Relaxed structures from a DFT study of interstitial Ag in Nb2O5 (C2/c)

They can include metastable forms and reference structures, such as a clean host or a free molecule. Learned potentials proposed many of the starting structures, and made any amorphous part.

A periodic cell (AgNb20O50, charge +1), relaxed in HSE06 with forces of up to 0.15 eV/Å left:
71
Lattice="6.3972 -7.3394 0.0298 -7.8231 -2.4465 5.3619 -4.9713 -7.3394 -5.4214" pbc="T T T"
O -5.274 -6.728 -4.067
Nb -0.703 -13.466 -4.03
Nb -3.488 -11.029 -4.022
Nb -3.457 -6.156 -3.923
O -1.701 -14.981 -3.369
O -1.688 -10.084 -3.362
O -4.19 -9.495 -2.84
O 2.19 -11.958 -2.727
O -0.694 -12.451 -2.562
O -7.115 -10.031 -2.559
O -0.691 -7.564 -2.539
O -3.187 -11.849 -1.998
O 3.184 -9.433 -1.976
O -3.201 -6.971 -2.01
O -6 -12.771 -1.355
Nb -7.821 -8.513 -1.36
Nb -4.244 -8.5 -1.361
O -6.019 -7.861 -1.387
Nb -4.168 -13.327 -1.306
Nb -1.369 -10.95 -1.343
Nb 2.177 -10.969 -1.262
O 0.399 -10.279 -1.304
Nb -1.367 -6.017 -1.33
Nb 2.213 -6.048 -1.3
O 0.422 -5.401 -1.293
O -2.392 -14.296 -0.676
O -8.79 -11.861 -0.707
O -2.412 -9.415 -0.678
O 3.999 -6.989 -0.644
O -2.41 -4.523 -0.65
O -4.919 -10.017 -0.15
O 1.498 -7.574 -0.083
O -4.925 -5.136 -0.123
O 1.556 -2.749 -0.099
O -7.823 -14.408 0.05
O -4.795 -14.767 0.066
O -1.398 -11.927 0.139
O -7.828 -9.477 0.131
O -1.413 -7.054 0.106
O -1.469 -2.16 0.183
O -3.945 -7.659 0.631
O -3.882 -12.478 0.695
O -10.32 -10.091 0.678
O 2.502 -5.221 0.74
O -3.934 -2.749 0.718
Nb -2.147 -8.614 1.237
O -6.718 -11.644 1.333
Nb -4.937 -10.987 1.347
O -6.72 -6.766 1.336
Nb -4.928 -6.155 1.34
Nb -8.517 -6.133 1.314
Nb -8.515 -11.004 1.358
O -0.34 -9.179 1.396
Nb 1.487 -8.559 1.391
O -0.318 -4.316 1.384
Nb -2.117 -3.686 1.383
O -3.12 -10.078 2.016
O -9.493 -7.657 2.035
O -3.157 -5.176 2.015
O -5.603 -4.618 2.549
O -5.609 -9.492 2.58
O -2.236 -7.449 2.657
O 0.791 -7.058 2.671
O -8.57 -5.179 2.806
O -4.645 -6.968 3.381
O -4.639 -2.094 3.408
Nb -2.84 -6.022 4.015
Nb -5.572 -3.691 4.048
O -7.444 -3.265 4.045
Nb -2.931 -11.044 4.052
Ag -1.015 -8.509 4.077

A periodic cell (AgNb20O50, charge +5), relaxed in DD-RSH-CAM with forces of up to 0.12 eV/Å left:
71
Lattice="6.3972 -7.3394 0.0298 -7.8231 -2.4465 5.3619 -4.9713 -7.3394 -5.4214" pbc="T T T"
O 1.057 -14.088 -4.069
Nb -0.743 -13.586 -4.112
Nb -3.567 -11.109 -4.011
Nb -3.53 -6.151 -4.043
O -1.699 -15.054 -3.402
O -1.702 -10.163 -3.357
O 2.182 -11.986 -2.788
O -4.203 -9.558 -2.763
O -7.072 -10.142 -2.603
O -0.788 -7.644 -2.54
O -0.684 -12.607 -2.431
O -3.21 -11.89 -2.036
O 3.15 -9.475 -1.995
O -3.257 -7.032 -2.012
Nb -1.469 -10.754 -1.526
Nb -7.913 -8.85 -1.523
Nb -4.249 -13.399 -1.365
O -6.082 -7.836 -1.403
O 0.314 -5.486 -1.354
O -6.016 -12.806 -1.326
Nb 2.171 -10.962 -1.347
O 0.322 -10.366 -1.336
Nb -4.239 -8.543 -1.329
Nb -1.478 -6.164 -1.322
Nb 2.069 -6.107 -1.261
O -2.202 -14.317 -0.721
O -8.849 -11.922 -0.694
Ag -6.809 -6.119 -0.698
O -2.437 -9.437 -0.642
O 3.958 -6.991 -0.591
O -2.546 -4.605 -0.637
O -5.085 -5.31 -0.207
O -4.719 -14.909 -0.098
O -4.934 -10.003 -0.094
O 1.447 -7.61 -0.093
O 1.462 -2.729 -0.049
O -1.4 -12.006 0.06
O -7.856 -9.531 0.109
O -1.504 -2.188 0.119
O -7.871 -14.399 0.176
O -1.492 -7.088 0.172
O -3.893 -12.528 0.717
O -10.35 -10.119 0.675
O -3.956 -7.669 0.725
O 2.447 -5.241 0.737
O -3.999 -2.812 0.678
O -6.78 -6.696 1.153
Nb -2.12 -3.66 1.185
O -6.76 -11.626 1.331
Nb -8.545 -10.98 1.29
O -0.379 -4.36 1.311
Nb -5.003 -10.966 1.394
O -0.38 -9.204 1.394
Nb -2.159 -8.574 1.426
Nb 1.398 -8.619 1.367
Nb -8.771 -6.115 1.444
Nb -4.753 -6.162 1.562
O -3.19 -5.225 1.98
O -3.154 -10.119 2.082
O -9.573 -7.679 2.067
O -5.644 -9.525 2.614
O 0.8 -7.095 2.634
O -5.69 -4.662 2.609
O -2.21 -7.575 2.882
O -8.558 -5.177 2.891
O -4.718 -7.008 3.365
O -4.666 -2.155 3.382
Nb -2.87 -10.922 4.022
O -1.096 -10.359 4.101
Nb -2.833 -6.092 4.139
Nb -5.733 -3.746 4.114

A periodic cell (AgNb20O50, charge +3), relaxed in DD-RSH-CAM with forces of up to 0.14 eV/Å left:
71
Lattice="6.3972 -7.3394 0.0298 -7.8231 -2.4465 5.3619 -4.9713 -7.3394 -5.4214" pbc="T T T"
Nb -0.737 -13.59 -4.143
Nb -3.562 -11.117 -4.002
O -5.361 -6.802 -4.048
Nb -3.551 -6.158 -4.03
O -1.757 -15.013 -3.387
O -1.709 -10.159 -3.348
O -4.196 -9.561 -2.768
O 2.175 -12.018 -2.719
O -7.123 -10.055 -2.607
O -0.786 -7.625 -2.56
O -0.693 -12.564 -2.522
O -3.223 -11.921 -2.038
O 3.18 -9.467 -1.99
O -3.257 -7.037 -1.971
Nb -1.458 -10.796 -1.488
Nb -4.228 -13.451 -1.357
Nb -8.018 -8.716 -1.436
O -6.095 -7.891 -1.44
O 0.339 -5.48 -1.376
O -6.026 -12.827 -1.296
Nb 2.204 -10.966 -1.299
O 0.348 -10.388 -1.316
Nb -4.252 -8.548 -1.331
Nb -1.469 -6.119 -1.319
Nb 2.111 -6.075 -1.299
Ag -6.739 -6.106 -0.82
O -2.55 -14.456 -0.685
O -8.842 -11.925 -0.669
O -2.433 -9.441 -0.661
O -2.419 -4.551 -0.666
O 3.959 -7.016 -0.609
O -4.965 -14.935 -0.071
O -4.927 -10.021 -0.1
O 1.444 -7.602 -0.114
O -1.433 -12.029 -0.006
O -4.786 -5.094 -0.005
O 1.459 -2.729 -0.032
O -7.854 -9.541 0.112
O -1.458 -2.187 0.123
O -7.882 -14.431 0.16
O -1.481 -7.071 0.16
O -3.908 -12.548 0.71
O -10.351 -10.113 0.67
O -3.955 -7.668 0.711
O 2.428 -5.249 0.719
O -3.936 -2.745 0.691
O -6.751 -6.684 1.092
Nb -8.545 -11.01 1.307
Nb 1.401 -8.588 1.348
Nb -2.148 -3.669 1.306
O -6.752 -11.629 1.354
Nb -4.975 -10.989 1.386
O -0.38 -9.209 1.364
Nb -2.163 -8.576 1.407
Nb -8.708 -6.141 1.363
O -0.376 -4.339 1.364
Nb -4.787 -6.116 1.477
O -3.148 -10.116 2.046
O -9.58 -7.677 2.019
O -3.139 -5.215 2.074
O -5.625 -9.528 2.595
O 0.731 -7.104 2.606
O -5.688 -4.701 2.644
O -8.553 -5.175 2.813
O -2.191 -7.591 2.869
O -4.676 -7.019 3.398
O -4.686 -2.181 3.376
Nb -2.866 -10.983 4.038
O -1.081 -10.379 4.083
Nb -2.832 -6.092 4.121
Nb -5.725 -3.742 4.124

A periodic cell (AgNb20O50, charge +2, net moment 1 μB), relaxed in DD-RSH-CAM with forces of up to 0.24 eV/Å left:
71
Lattice="6.3972 -7.3394 0.0298 -7.8231 -2.4465 5.3619 -4.9713 -7.3394 -5.4214" pbc="T T T"
Nb -0.777 -13.515 -4.084
Nb -3.514 -11.02 -4.071
O -5.324 -6.733 -4.079
Nb -3.508 -6.285 -3.949
O -1.743 -15.009 -3.386
O -1.714 -10.103 -3.413
O -4.197 -9.522 -2.842
O -0.751 -12.46 -2.659
O 2.188 -12.025 -2.701
O -7.164 -10.053 -2.621
O -0.784 -7.568 -2.607
O -3.23 -11.919 -2.057
O 3.166 -9.471 -1.985
O -3.242 -7.016 -2.041
Nb -4.163 -13.429 -1.397
Nb -1.43 -10.984 -1.377
O 0.379 -10.368 -1.355
Nb -7.843 -8.562 -1.41
Nb -4.247 -8.552 -1.36
O -6.046 -7.947 -1.389
Nb -1.421 -6.042 -1.373
O -6.053 -12.892 -1.313
Nb 2.161 -6.09 -1.298
O 0.368 -5.47 -1.333
Nb 2.172 -10.923 -1.219
O -2.489 -14.366 -0.713
O -8.826 -11.91 -0.746
O -2.447 -9.476 -0.714
O 3.938 -7.046 -0.672
O -2.425 -4.559 -0.668
O -4.938 -10.047 -0.157
O 1.466 -7.615 -0.103
O -4.929 -5.148 -0.129
O 1.488 -2.724 -0.129
O -4.951 -14.922 -0.024
O -7.984 -14.48 -0.048
O -1.472 -11.994 0.065
O -7.889 -9.531 0.069
O -1.462 -7.077 0.078
O -1.455 -2.194 0.127
O -10.365 -10.141 0.634
O -3.961 -7.674 0.631
O -3.932 -12.511 0.665
O 2.424 -5.242 0.69
O -3.949 -2.787 0.657
Ag -6.194 -13.489 0.894
Nb -8.574 -11.006 1.306
O -0.35 -9.216 1.325
Nb -2.12 -8.544 1.267
O -6.786 -6.767 1.275
Nb -4.995 -6.175 1.303
Nb -8.582 -6.145 1.298
Nb -2.127 -3.708 1.333
O -6.734 -11.573 1.407
Nb -4.828 -10.89 1.38
Nb 1.434 -8.597 1.368
O -0.342 -4.31 1.374
O -3.154 -10.092 2
O -9.568 -7.668 1.996
O -3.153 -5.232 1.996
O -5.645 -4.657 2.537
O -5.644 -9.496 2.567
O 0.745 -7.095 2.582
O -2.17 -7.588 2.741
O -8.581 -5.144 2.756
O -4.686 -7.017 3.313
O -4.672 -2.132 3.347
Nb -2.957 -6.08 3.895
Nb -2.846 -11.002 4.047
Nb -5.662 -3.662 3.99
O -7.456 -3.048 4.018

A periodic cell (AgNb20O50, charge +1), relaxed in DD-RSH-CAM with forces of up to 0.26 eV/Å left:
71
Lattice="6.3972 -7.3394 0.0298 -7.8231 -2.4465 5.3619 -4.9713 -7.3394 -5.4214" pbc="T T T"
O -5.272 -6.687 -4.07
Nb -0.708 -13.459 -4.039
Nb -3.484 -11.023 -4.011
Nb -3.452 -6.146 -3.914
O -1.7 -14.97 -3.364
O -1.686 -10.074 -3.356
O -4.173 -9.505 -2.815
O 2.21 -11.963 -2.707
O -0.709 -12.443 -2.585
O -7.133 -10.023 -2.582
O -0.707 -7.555 -2.561
O -3.19 -11.864 -2.003
O 3.19 -9.442 -1.978
O -3.207 -6.979 -2.016
O -6.001 -12.816 -1.355
Nb -1.375 -10.956 -1.351
Nb -7.828 -8.521 -1.369
Nb -4.239 -8.506 -1.351
O -6.02 -7.902 -1.386
Nb -4.163 -13.337 -1.296
Nb 2.184 -10.972 -1.255
O 0.398 -10.322 -1.305
Nb 2.219 -6.057 -1.292
Nb -1.372 -6.024 -1.339
O 0.422 -5.44 -1.294
O -2.392 -14.309 -0.668
O -8.793 -11.873 -0.704
O -2.409 -9.424 -0.671
O 4.004 -7.001 -0.641
O -2.405 -4.533 -0.645
O -4.902 -10.01 -0.127
O 1.513 -7.567 -0.059
O -4.906 -5.125 -0.102
O 1.566 -2.738 -0.074
O -7.836 -14.419 0.023
O -4.786 -14.776 0.075
O -1.416 -11.937 0.115
O -7.845 -9.486 0.107
O -1.43 -7.061 0.085
O -1.482 -2.169 0.16
O -3.948 -7.648 0.626
O -3.888 -12.474 0.69
O -10.324 -10.079 0.676
O 2.502 -5.21 0.734
O -3.937 -2.739 0.713
Nb -2.152 -8.603 1.23
O -6.717 -11.601 1.335
Nb -8.522 -10.997 1.349
O -6.719 -6.726 1.335
Nb -8.52 -6.127 1.306
Nb -4.924 -6.145 1.346
Nb -4.929 -10.98 1.355
O -0.343 -9.138 1.399
Nb 1.49 -8.554 1.4
O -0.318 -4.276 1.385
Nb -2.122 -3.678 1.374
O -3.115 -10.067 2.017
O -9.49 -7.646 2.041
O -3.151 -5.168 2.02
O -5.592 -9.502 2.603
O -2.248 -7.453 2.647
O -5.587 -4.628 2.572
O 0.803 -7.07 2.696
O -8.58 -5.165 2.782
O -4.648 -6.98 3.374
O -4.646 -2.106 3.404
Nb -2.928 -11.049 4.043
Nb -2.847 -6.028 4.005
O -7.441 -3.272 4.045
Ag -1.018 -8.507 4.073
Nb -5.571 -3.699 4.058

A periodic cell (AgNb20O50, charge +3, net moment 2 μB), relaxed in DD-RSH-CAM with forces of up to 0.14 eV/Å left:
71
Lattice="6.3972 -7.3394 0.0298 -7.8231 -2.4465 5.3619 -4.9713 -7.3394 -5.4214" pbc="T T T"
Nb -0.749 -13.549 -4.115
O -5.344 -6.757 -4.071
Nb -3.554 -11.093 -4.025
Nb -3.539 -6.156 -4.034
O -1.727 -15.026 -3.395
O -1.73 -10.135 -3.352
O 2.179 -11.998 -2.753
O -4.195 -9.572 -2.786
O -0.742 -12.496 -2.591
O -7.128 -10.126 -2.607
O -0.784 -7.626 -2.549
O -3.227 -11.907 -2.026
O 3.158 -9.466 -1.981
O -3.262 -7.03 -2.003
Nb -1.474 -10.831 -1.45
Nb -7.925 -8.767 -1.457
Nb -4.238 -13.419 -1.351
O -6.06 -7.985 -1.435
O 0.329 -5.488 -1.351
O -6.019 -12.814 -1.33
Nb 2.183 -10.966 -1.313
O 0.336 -10.398 -1.321
Nb -4.228 -8.568 -1.344
Nb -1.47 -6.137 -1.325
Nb 2.105 -6.094 -1.286
Ag -6.723 -6.112 -0.789
O -2.328 -14.361 -0.696
O -8.844 -11.915 -0.679
O -2.431 -9.429 -0.663
O -2.475 -4.577 -0.66
O 3.945 -6.998 -0.618
O -4.824 -14.928 -0.096
O -4.908 -10.046 -0.1
O 1.451 -7.609 -0.1
O -4.923 -5.201 -0.104
O 1.459 -2.724 -0.059
O -7.868 -14.42 0.114
O -1.49 -11.946 0.08
O -7.86 -9.542 0.117
O -1.492 -2.184 0.133
O -1.499 -7.08 0.16
O -3.922 -12.561 0.723
O -10.352 -10.116 0.679
O -3.977 -7.679 0.719
O 2.432 -5.238 0.708
O -3.971 -2.788 0.685
O -6.759 -11.632 1.35
Nb -8.56 -11.029 1.321
O -6.756 -6.68 1.265
O -0.373 -4.344 1.337
Nb -2.151 -3.712 1.271
Nb -4.977 -10.995 1.389
O -0.369 -9.196 1.38
Nb -2.159 -8.592 1.407
Nb 1.421 -8.6 1.369
Nb -8.711 -6.121 1.406
Nb -4.836 -6.172 1.502
O -9.569 -7.667 2.036
O -3.173 -5.232 2.019
O -3.153 -10.119 2.056
O -5.639 -9.523 2.595
O 0.776 -7.097 2.631
O -5.665 -4.654 2.624
O -2.196 -7.584 2.854
O -8.574 -5.167 2.861
O -4.691 -7.008 3.38
O -4.667 -2.151 3.386
Nb -2.877 -10.957 4.059
O -1.087 -10.368 4.096
Nb -2.846 -6.081 4.092
Nb -5.716 -3.711 4.108

A periodic cell (AgNb20O50, charge +4, net moment 1 μB), relaxed in HSE06 with forces of up to 0.17 eV/Å left:
71
Lattice="6.3972 -7.3394 0.0298 -7.8231 -2.4465 5.3619 -4.9713 -7.3394 -5.4214" pbc="T T T"
Nb -0.729 -13.602 -4.128
O -5.341 -6.801 -4.067
Nb -3.549 -11.114 -4.017
Nb -3.527 -6.157 -4.038
O -1.724 -15.052 -3.367
O -1.715 -10.162 -3.356
O 2.167 -11.991 -2.758
O -4.215 -9.552 -2.789
O -7.057 -10.175 -2.565
O -0.704 -12.569 -2.491
O -0.76 -7.636 -2.532
O -3.229 -11.894 -2.032
O 3.172 -9.451 -1.971
O -3.254 -7.018 -1.989
Nb -1.469 -10.775 -1.496
Nb -7.9 -8.878 -1.538
O -6.093 -7.867 -1.454
Nb -4.284 -13.401 -1.386
O 0.333 -5.43 -1.372
O -6.05 -12.779 -1.325
Nb 2.17 -10.946 -1.318
O 0.33 -10.338 -1.319
Nb -4.244 -8.543 -1.34
Nb -1.448 -6.15 -1.325
Nb 2.097 -6.068 -1.293
Ag -6.815 -6.134 -0.786
O -2.46 -14.409 -0.662
O -8.856 -11.904 -0.676
O -2.446 -9.425 -0.658
O -2.443 -4.554 -0.653
O 3.957 -6.989 -0.602
O -4.824 -14.925 -0.118
O -4.948 -10.021 -0.118
O 1.441 -7.6 -0.12
O -4.873 -5.152 -0.084
O 1.438 -2.73 -0.059
O -1.448 -12.018 0.034
O -7.837 -9.531 0.128
O -7.852 -14.402 0.204
O -1.472 -7.073 0.182
O -1.454 -2.171 0.168
O -3.918 -12.541 0.729
O -10.354 -10.118 0.684
O -3.963 -7.677 0.725
O 2.445 -5.249 0.729
O -3.952 -2.775 0.696
O -6.783 -6.708 1.125
Nb -2.117 -3.735 1.205
Nb -8.524 -11.001 1.295
Nb 1.391 -8.607 1.35
O -0.369 -4.404 1.337
O -6.754 -11.675 1.356
Nb -4.985 -10.978 1.386
O -0.384 -9.25 1.364
Nb -2.161 -8.584 1.431
Nb -8.733 -6.116 1.422
Nb -4.794 -6.121 1.466
O -9.581 -7.682 2.043
O -3.157 -5.228 2.027
O -3.153 -10.129 2.062
O -5.652 -9.507 2.579
O 0.737 -7.083 2.586
O -5.71 -4.68 2.617
O -2.17 -7.6 2.903
O -8.537 -5.173 2.89
O -4.667 -7 3.413
O -4.685 -2.154 3.374
Nb -2.866 -10.954 4.055
O -1.091 -10.316 4.094
Nb -2.868 -6.097 4.136
Nb -5.743 -3.725 4.109

A periodic cell (AgNb20O50, charge +3, net moment 2 μB), relaxed in HSE06 with forces of up to 0.15 eV/Å left:
71
Lattice="6.3972 -7.3394 0.0298 -7.8231 -2.4465 5.3619 -4.9713 -7.3394 -5.4214" pbc="T T T"
Nb -0.745 -13.56 -4.116
O -5.343 -6.794 -4.073
Nb -3.556 -11.101 -4.029
Nb -3.54 -6.16 -4.039
O -1.727 -15.037 -3.401
O -1.733 -10.146 -3.355
O 2.166 -11.989 -2.775
O -4.215 -9.564 -2.811
O -0.726 -12.498 -2.582
O -7.113 -10.132 -2.585
O -0.766 -7.633 -2.528
O -3.228 -11.899 -2.023
O 3.16 -9.454 -1.978
O -3.26 -7.022 -1.997
Nb -4.239 -13.418 -1.359
Nb -1.472 -10.822 -1.436
Nb -7.935 -8.766 -1.448
Nb -4.229 -8.564 -1.352
O -6.061 -7.966 -1.444
O -6.017 -12.778 -1.334
Nb 2.183 -10.959 -1.322
O 0.34 -10.357 -1.323
Nb -1.465 -6.132 -1.32
Nb 2.1 -6.089 -1.296
O 0.329 -5.45 -1.349
Ag -6.73 -6.107 -0.78
O -2.335 -14.359 -0.702
O -8.848 -11.907 -0.684
O -2.437 -9.412 -0.662
O -2.473 -4.567 -0.663
O 3.943 -6.99 -0.631
O -4.844 -14.938 -0.116
O -4.925 -10.056 -0.123
O 1.435 -7.617 -0.124
O -4.929 -5.202 -0.119
O 1.442 -2.735 -0.078
O -7.849 -14.411 0.139
O -1.478 -11.927 0.105
O -7.847 -9.54 0.139
O -1.482 -7.071 0.181
O -1.474 -2.176 0.155
O -3.923 -12.57 0.725
O -10.351 -10.127 0.685
O -3.974 -7.691 0.723
O 2.434 -5.248 0.709
O -3.97 -2.797 0.689
O -6.758 -11.673 1.349
Nb -8.555 -11.037 1.329
O -6.752 -6.714 1.275
O -0.374 -4.384 1.337
Nb -2.146 -3.714 1.277
Nb -4.982 -11.002 1.381
O -0.37 -9.233 1.382
Nb -2.155 -8.594 1.416
Nb 1.418 -8.605 1.359
Nb -8.699 -6.121 1.411
Nb -4.842 -6.183 1.501
O -9.568 -7.679 2.031
O -3.173 -5.237 2.016
O -3.156 -10.126 2.051
O -5.657 -9.517 2.571
O 0.758 -7.09 2.605
O -5.68 -4.642 2.605
O -2.176 -7.591 2.878
O -8.556 -5.172 2.883
O -4.683 -7 3.394
O -4.679 -2.141 3.387
Nb -2.871 -10.954 4.063
O -1.087 -10.326 4.097
Nb -2.84 -6.073 4.102
Nb -5.723 -3.707 4.104

A periodic cell (AgNb20O50, charge +1), relaxed in HSE06 with forces of up to 0.16 eV/Å left:
71
Lattice="6.3972 -7.3394 0.0298 -7.8231 -2.4465 5.3619 -4.9713 -7.3394 -5.4214" pbc="T T T"
Nb -0.803 -13.581 -4.117
Nb -3.543 -11.059 -4.092
Ag 1.016 -11.061 -4.075
O -5.369 -6.806 -4.096
Nb -3.561 -6.207 -4.044
O -1.784 -15.063 -3.422
O -1.759 -10.136 -3.436
O -4.254 -9.542 -2.891
O -0.792 -12.515 -2.67
O 2.236 -12.127 -2.655
O -7.179 -10.076 -2.614
O -0.794 -7.612 -2.579
O -3.273 -11.93 -2.053
O 3.122 -9.493 -2.014
O -3.24 -7.058 -2.046
Nb -4.268 -13.447 -1.389
O -6.093 -12.843 -1.388
Nb -1.488 -11.015 -1.394
O 0.338 -10.393 -1.392
Nb -7.881 -8.544 -1.429
Nb -4.28 -8.545 -1.412
O -6.08 -7.917 -1.415
Nb -1.471 -6.076 -1.371
O 0.323 -5.466 -1.364
Nb 2.122 -6.097 -1.342
Nb 2.147 -10.959 -1.242
O -8.874 -11.924 -0.769
O -2.501 -14.352 -0.74
O -2.462 -9.484 -0.746
O 3.883 -7.094 -0.694
O -2.451 -4.573 -0.659
O -4.929 -10.069 -0.212
O 1.431 -2.753 -0.16
O -4.971 -14.951 -0.111
O -7.999 -14.593 -0.126
O 1.399 -7.645 -0.139
O -4.983 -5.179 -0.135
O -1.498 -11.998 0.082
O -7.953 -9.485 0.068
O -1.473 -7.096 0.093
O -1.478 -2.215 0.12
O -3.997 -12.58 0.645
O -10.401 -10.157 0.616
O -3.987 -7.71 0.619
O -3.985 -2.818 0.647
O 2.389 -5.277 0.675
O -6.776 -11.404 1.288
Nb -8.648 -10.989 1.282
Nb -4.892 -10.974 1.311
O -0.399 -9.291 1.304
Nb -2.178 -8.601 1.264
Nb 1.369 -8.622 1.344
O -6.82 -6.832 1.264
Nb -8.612 -6.186 1.272
Nb -5.03 -6.219 1.3
Nb -2.152 -3.733 1.33
O -0.376 -4.371 1.356
O -3.183 -10.139 1.976
O -9.575 -7.712 1.951
O -3.196 -5.262 1.982
O -5.65 -9.5 2.529
O -5.706 -4.669 2.507
O 0.694 -7.121 2.562
O -2.192 -7.614 2.729
O -8.611 -5.185 2.751
O -4.727 -7.022 3.297
O -4.71 -2.148 3.331
Nb -2.94 -6.075 3.9
Nb -2.886 -11.031 4.016
O -1.104 -10.374 4.027
Nb -5.705 -3.675 3.972

A periodic cell (AgNb20O50, charge +4, net moment 1 μB), relaxed in DD-RSH-CAM with forces of up to 0.12 eV/Å left:
71
Lattice="6.3972 -7.3394 0.0298 -7.8231 -2.4465 5.3619 -4.9713 -7.3394 -5.4214" pbc="T T T"
Nb -0.73 -13.596 -4.126
O -5.337 -6.758 -4.065
Nb -3.546 -11.111 -4.006
Nb -3.519 -6.143 -4.03
O -1.718 -15.048 -3.353
O -1.711 -10.158 -3.341
O -4.204 -9.56 -2.767
O 2.18 -11.997 -2.731
O -7.048 -10.193 -2.584
O -0.769 -7.619 -2.562
O -0.72 -12.584 -2.5
O -3.248 -11.907 -2.042
O 3.176 -9.459 -1.975
O -3.25 -7.028 -1.999
Nb -7.874 -8.912 -1.562
Nb -1.473 -10.79 -1.497
Nb -4.324 -13.393 -1.382
O -6.085 -7.888 -1.447
O 0.34 -5.466 -1.367
O -6.079 -12.798 -1.341
Nb 2.174 -10.946 -1.311
O 0.321 -10.377 -1.318
Nb -4.235 -8.548 -1.333
Nb -1.45 -6.152 -1.34
Nb 2.102 -6.072 -1.279
Ag -6.798 -6.14 -0.805
O -8.862 -11.919 -0.665
O -2.441 -9.441 -0.656
O -2.434 -4.558 -0.656
O -2.536 -14.462 -0.646
O 3.961 -7.003 -0.587
O -4.828 -14.906 -0.097
O -4.931 -10.004 -0.09
O 1.456 -7.588 -0.087
O -4.833 -5.114 -0.052
O -1.477 -12.059 -0.009
O 1.458 -2.716 -0.03
O -7.844 -9.556 0.093
O -1.484 -7.08 0.15
O -1.468 -2.185 0.146
O -7.87 -14.414 0.183
O -3.918 -12.528 0.724
O -10.348 -10.099 0.681
O -3.958 -7.656 0.715
O 2.448 -5.24 0.729
O -3.948 -2.755 0.692
O -6.783 -6.674 1.1
Nb -2.115 -3.735 1.183
Nb -8.531 -10.998 1.29
O -0.365 -4.376 1.323
O -6.753 -11.634 1.357
Nb -4.983 -10.966 1.4
O -0.383 -9.208 1.37
Nb -2.164 -8.573 1.419
Nb 1.398 -8.595 1.368
Nb -8.728 -6.094 1.414
Nb -4.787 -6.101 1.456
O -9.579 -7.658 2.041
O -3.159 -5.219 2.027
O -3.145 -10.116 2.075
O -5.632 -9.521 2.61
O 0.736 -7.086 2.612
O -5.695 -4.689 2.642
O -2.188 -7.591 2.878
O -8.54 -5.16 2.872
O -4.669 -7.011 3.417
O -4.667 -2.171 3.372
Nb -2.87 -10.952 4.049
O -1.091 -10.353 4.103
Nb -2.901 -6.114 4.127
Nb -5.737 -3.732 4.121

A periodic cell (AgNb20O50, charge +1), relaxed in DD-RSH-CAM with forces of up to 0.30 eV/Å left:
71
Lattice="6.3972 -7.3394 0.0298 -7.8231 -2.4465 5.3619 -4.9713 -7.3394 -5.4214" pbc="T T T"
O 1.029 -14.103 -4.067
Nb -0.805 -13.57 -4.127
Nb -3.538 -11.051 -4.084
Ag 1.019 -11.063 -4.071
Nb -3.555 -6.199 -4.034
O -1.781 -15.048 -3.416
O -1.755 -10.122 -3.433
O -4.236 -9.551 -2.867
O -0.805 -12.504 -2.695
O 2.249 -12.124 -2.644
O -7.196 -10.065 -2.64
O -0.809 -7.602 -2.603
O -3.273 -11.942 -2.057
O -3.245 -7.067 -2.052
O 3.12 -9.503 -2.014
Nb -4.265 -13.454 -1.38
O -6.094 -12.883 -1.386
Nb -1.49 -11.021 -1.403
O 0.34 -10.433 -1.392
Nb -7.884 -8.551 -1.439
Nb -4.277 -8.552 -1.403
O -6.081 -7.956 -1.416
Nb -1.475 -6.084 -1.379
O 0.323 -5.506 -1.362
Nb 2.126 -6.103 -1.335
Nb 2.15 -10.971 -1.239
O -8.872 -11.935 -0.769
O -2.502 -14.363 -0.735
O -2.461 -9.496 -0.741
O 3.889 -7.098 -0.688
O -2.449 -4.584 -0.654
O -4.918 -10.06 -0.188
O -4.956 -14.941 -0.085
O -8.01 -14.585 -0.135
O 1.417 -7.634 -0.114
O -4.965 -5.172 -0.114
O 1.447 -2.743 -0.137
O -7.963 -9.497 0.043
O -1.513 -12.006 0.059
O -1.493 -7.106 0.07
O -1.495 -2.223 0.097
O -4 -12.567 0.641
O -10.398 -10.145 0.614
O -3.991 -7.7 0.614
O -3.987 -2.808 0.64
O 2.389 -5.265 0.668
O -6.779 -11.393 1.287
Nb -8.645 -10.982 1.272
Nb -4.899 -10.97 1.32
O -0.398 -9.249 1.304
Nb -2.184 -8.598 1.257
O -6.821 -6.793 1.265
Nb -8.617 -6.18 1.264
Nb -5.028 -6.214 1.307
Nb -2.155 -3.728 1.321
Nb 1.375 -8.615 1.353
O -0.375 -4.331 1.355
O -3.19 -10.131 1.977
O -9.572 -7.7 1.957
O -3.192 -5.253 1.989
O -5.69 -4.678 2.528
O -5.64 -9.514 2.554
O 0.709 -7.129 2.585
O -2.212 -7.61 2.709
O -8.628 -5.175 2.728
O -4.728 -7.032 3.29
O -4.712 -2.159 3.325
Nb -2.942 -6.085 3.896
Nb -2.891 -11.037 4.008
O -1.105 -10.416 4.025
Nb -5.7 -3.682 3.98
